First-principles data

Y2Zn3 (space group Immm), (125) surface; r²SCAN; E$_{surf}$: 1.21 J/m^2
cubic NaBaYWO$_{6}$ (space group F$\bar{4}$3m); r²SCAN; atomic volume: 14.3 Å^3/atom
Ag8Bi7ScF32 (space group I4/mmm); r2SCAN0; enthalpy of formation: -2.29 eV per atom
(01$\bar{1}$5) rhombohedral Ta$_{2}$V$_{3}$Mn surface (space group R$\bar{3}$m), spin-paired calculation; r²SCAN; vacuum work function: 4.04 eV
tetragonal Th$_{5}$OsPt$_{4}$ (space group I4/m); r2SCAN+rVV10 (remark: with spin-orbit coupling); E$_{compound}$ − E$_{competing}$ phases: 42 meV atom⁻¹
orthorhombic La$_{7}$Tl$_{3}$N$_{2}$ (space group Cmmm); HSE; computed band gap: 0.00 eV
tetragonal Hf$_{2}$Zr$_{2}$C$_{3}$ (space group P4/mmm), face: (0 0 1), rich: C; r²SCAN; (001) surface energy γ for the lowest-energy termination at the carbon-rich limit: 1.69 J/m^2; Φ of the (001) surface (lowest-energy termination, C-rich limit): 3.67 eV
Ca2Ga2GeO7 (space group P21); a hybrid's calculation of manganese's light (HSE06 ΔSCF on r2SCAN+U's structure, scaled to measurement); Mn²⁺ emission energy: 1.848 eV
W2Mo (space group I4/mmm); r²SCAN; enthalpy of formation: -0.01 eV per atom
(21$\bar{3}$0) hexagonal SrPt$_{3}$Cu$_{2}$ surface (space group P6/mmm); r²SCAN; E$_{surf}$: 1.60 J/m^2
orthorhombic lithium metahafnate (space group Cmmm); r²SCAN; shear modulus G: 48 GPa; Young modulus: 128 GPa
(221) cubic SrPdSi surface (space group P2$_{1}$3); r²SCAN; E$_{surf}$: 1.13 J/m^2
(001) Ruddlesden–Popper Sr$_{3}$Ti$_{2}$O$_{7}$ surface (space group I4/mmm); DD-RSH-CAM, as a correction to r2SCAN+rVV10; IP (DD-RSH-CAM): 5.26 eV; electron affinity (EA) from the DD-RSH-CAM hybrid functional: 0.61 eV
tetragonal CaCo$_{2}$Si$_{2}$ (space group I4/mmm); r2SCAN+rVV10; magnetic moment per atom: 0.00 μ_B/atom
orthorhombic ZrIrBe (space group Pmma); r²SCAN; compression modulus: 190 GPa
(10$\bar{1}$3) trigonal AgScSe$_{2}$ surface (space group P$\bar{3}$m1); r²SCAN (remark: perhaps lowered by a distortion); E$_{surf}$: 0.48 J/m^2
YZr2N3 (space group P-3m1), (01-12) surface; LDA; vacuum work function: 2.33 eV
(11$\bar{2}$0) hexagonal ZrNiAl surface (space group P$\bar{6}$2m), spin-paired calculation; r²SCAN; E$_{surf}$: 2.11 J/m^2
triclinic Mo$_{11}$RuSi$_{24}$ (space group P1); HSE; computed band gap: 0.33 eV
CaRh2P2 (space group I4/mmm); r²SCAN; atomic volume: 15.6 Å^3/atom
monoclinic SnSiO$_{3}$ (space group P2/c); r²SCAN; enthalpy of formation: -2.34 eV per atom
monoclinic Ti$_{6}$O$_{7}$ (space group C2/m), neutral oxygen-site vacancy, O-rich; r²SCAN; energy of formation: 5.81 eV
AgZn2InS4 (space group I-4); HSE; computed min. direct gap: 2.14 eV; computed E$_{g}$ (with SOC): 2.13 eV; vs experiment: Ag0.5In0.5ZnS2 (alloy): optical gap = 1.95 eV (solid solution of ZnS and AgInS2)
orthorhombic Ba$_{3}$Ga$_{2}$N$_{4}$ (space group Pnna); r²SCAN; atomic volume: 18.2 Å^3/atom; vs experiment: volume = 18.23 Å³/atom (diffraction)